SiS2-type beryllium bromide
functional: revPBE
remark: it relaxed far from the starting structure
cell length a: 7.803 Å
cell length b: 13.875 Å
unit cell dimension c: 5.645 Å
experiment: a = 5.569, b = 10.405, c = 5.543 Å (diffraction, on the paper's own axes)

Ti2SnC MAX phase (space group P63/mmc)
functional: BEEF-vdW
cell length a: 3.177 Å
unit cell dimension c: 13.795 Å
experiment: a = 3.163, c = 13.679 Å (211 MAX phase)

Cu2MnAl Heusler alloy (space group Fm-3m)
functional: r2SCAN+rVV10
cell length a: 5.887 Å
experiment: a = 5.947 Å (Cu2AlMn type (L21), high-temperature phase)

Sm2O3 (space group C2/m)
functional: revPBE
cell length a: 14.535 Å
cell length b: 3.643 Å
unit cell dimension c: 8.971 Å
∠(a, c): 100.48 degrees
experiment: a = 14.16, b = 3.621, c = 8.84 Å (powder X-ray diffraction, on the paper's own axes)

celestine (SrSO4) (space group Pnma)
functional: MS2
cell length a: 8.367 Å
cell length b: 5.348 Å
unit cell dimension c: 6.878 Å
experiment: a = 8.36 Å (synchrotron powder XRD, on the paper's own axes)

dioptase (CuSiO3·H2O)
functional: r2SCAN+D4
cell length a: 14.538 Å
unit cell dimension c: 7.733 Å
experiment: a = 14.61, c = 7.8 Å (dioptase (phenacite type), 298 K, X-ray diffraction)

Fe2P-type Pt2Ge
functional: HSE06+D3
cell length a: 6.618 Å
unit cell dimension c: 3.478 Å
experiment: a = 6.683, c = 3.527 Å (Fe2P type)

lawrencite (iron(II) chloride) (space group R-3m, rhombohedral)
functional: rev-vdW-DF2
cell length a: 3.476 Å
unit cell dimension c: 17.606 Å
experiment: a = 3.578, c = 17.52 Å (lawrencite)

orthorhombic Sn2Ga2S5 (space group Pna2_1, orthorhombic)
functional: HSEsol
cell length a: 12.369 Å
cell length b: 6.217 Å
unit cell dimension c: 10.811 Å
experiment: a = 12.41, b = 6.22, c = 10.88 Å (diffraction, on the paper's own axes)

orthorhombic FeLuO3
functional: r2SCANh
cell length a: 5.539 Å
cell length b: 7.553 Å
unit cell dimension c: 5.189 Å
experiment: a = 5.215, b = 5.554, c = 7.564 Å (orthorhombic perovskite, Pbnm setting, powder XRD, on the paper's own axes)

rhombohedral lithium nitrate (space group R-3c, rhombohedral)
functional: r2SCAN
cell length a: 4.676 Å
unit cell dimension c: 14.959 Å
experiment: a = 4.692, c = 15.206 Å (calcite type (NaNO3 structure), hexagonal cell, 293 K)

TiCl4 (space group P21/c)
functional: revPBE
remark: it relaxed far from the starting structure
cell length a: 12.644 Å
cell length b: 8.103 Å
unit cell dimension c: 12.761 Å
∠(a, c): 103.53 degrees

AlB2-type MnB2 (space group P6/mmm)
functional: r2SCAN+D3
cell length a: 2.995 Å
unit cell dimension c: 2.998 Å
experiment: a = 3.009, c = 3.037 Å (hexagonal)

β-FeB (space group Pnma)
functional: AM05
cell length a: 5.287 Å
cell length b: 2.938 Å
unit cell dimension c: 3.952 Å
experiment: a = 5.502, b = 2.948, c = 4.06 Å (300 K, diffraction, on the paper's own axes)

KI (space group Fm-3m)
functional: vdW-DF2
cell length a: 7.163 Å
experiment: a = 7.05 Å (298 K)

orthorhombic neodymium orthoferrite
functional: HSE06+D3
cell length a: 5.569 Å
cell length b: 7.706 Å
unit cell dimension c: 5.407 Å
experiment: a = 5.584, b = 7.764, c = 5.453 Å (powder XRD, on the paper's own axes)

cubic TiBi12O20 (space group I23, cubic)
functional: vdW-DF2
cell length a: 10.564 Å
experiment: a = 10.15 Å (sillenite, single crystal)

tetragonal manganese distannide (space group I4/mcm, tetragonal)
functional: vdW-DF3-opt2
cell length a: 6.580 Å
unit cell dimension c: 5.381 Å
experiment: a = 6.66 Å (tI12)

rhombohedral KBOC (space group R3m, rhombohedral)
functional: revPBE
cell length a: 10.249 Å
unit cell dimension c: 9.252 Å
experiment: a = 10.075, c = 8.864 Å (296 K, diffraction)

L12 Pt3Fe
functional: r2SCAN0
cell length a: 3.879 Å
experiment: a = 3.858 Å (AuCu3 I type (L1_2))

BaMn2As2 (space group I4/mmm)
functional: PBEsol
cell length a: 4.006 Å
unit cell dimension c: 13.026 Å
experiment: a = 4.154, c = 13.415 Å (tetragonal ThCr2Si2-type, 10 K, neutron powder diffraction)

orthorhombic RbH3Se2O6 (space group P2_12_12_1, orthorhombic)
functional: RPBE
cell length a: 6.363 Å
cell length b: 6.928 Å
unit cell dimension c: 19.246 Å
experiment: a = 5.919, b = 6.252, c = 17.951 Å (diffraction, on the paper's own axes)

HoPO4 (space group I41/amd)
functional: vdW-DF3-opt2
cell length a: 6.866 Å
unit cell dimension c: 6.018 Å
experiment: a = 6.882, c = 6.025 Å (tetragonal)

monoclinic mercurous sulphate (space group P2/c, monoclinic)
functional: r2SCAN
cell length a: 6.306 Å
cell length b: 4.462 Å
unit cell dimension c: 8.418 Å
∠(a, c): 92.27 degrees
experiment: a = 6.277, b = 4.429, c = 8.36 Å (single crystal, 295 K, single-crystal X-ray diffraction, on the paper's own axes)

orthorhombic InGdBa2Se5 (space group Cmc2_1, orthorhombic)
functional: rev-vdW-DF2
cell length a: 4.298 Å
cell length b: 18.835 Å
unit cell dimension c: 13.280 Å
experiment: a = 4.269, b = 18.79, c = 13.269 Å (153 K, diffraction, on the paper's own axes)

tetragonal Ag2Y (space group I4/mmm, tetragonal)
functional: B3LYP
cell length a: 3.813 Å
unit cell dimension c: 9.274 Å
experiment: a = 3.701, c = 9.201 Å (MoSi2 type)

monoclinic cobalt phosphorus trisulfide (space group C2/m, monoclinic)
functional: PBE+U
cell length a: 5.963 Å
cell length b: 10.343 Å
unit cell dimension c: 7.696 Å
∠(a, c): 105.94 degrees
experiment: a = 5.899, b = 10.214, c = 6.666 Å (298 K, synchrotron powder XRD, on the paper's own axes)

Tl2CdSnSe4 (space group I-42m)
functional: LAK
cell length a: 8.405 Å
unit cell dimension c: 7.093 Å
experiment: a = 8.049, c = 6.857 Å (polycrystal, powder X-ray diffraction)

CaSi2B2O8 (space group Pnma)
functional: BLYP
cell length a: 8.225 Å
cell length b: 7.849 Å
unit cell dimension c: 8.911 Å
experiment: a = 8.047 Å (powder, 298 K, Guinier-Hagg XRD with Si standard, on the paper's own axes)

zircon-type yttrium chromate(V)
functional: vdW-DF-cx
cell length a: 7.121 Å
unit cell dimension c: 6.238 Å
experiment: a = 7.089, c = 6.281 Å (zircon, 300 K, powder XRD)

orthorhombic VCu2RbS4 (space group Ama2, orthorhombic)
functional: MS2
cell length a: 7.396 Å
cell length b: 18.426 Å
unit cell dimension c: 5.369 Å
experiment: a = 7.382, b = 18.187, c = 5.413 Å (293 K, diffraction, on the paper's own axes)

fluorite-type SrCl2 (space group Fm-3m)
functional: r2SCANh
cell length a: 6.995 Å
experiment: a = 7 Å (cubic)